Computed values

Crystal  Space group  Functional  V/N [Å³ per atom]  measured
α-MgSO4  -  r2SCAN meta-GGA  10.9  volume 10.96 Å³/atom (4 K, diffraction)
Mg2Ge2PBiAs2  C2  GGA-PBEsol  25.8  -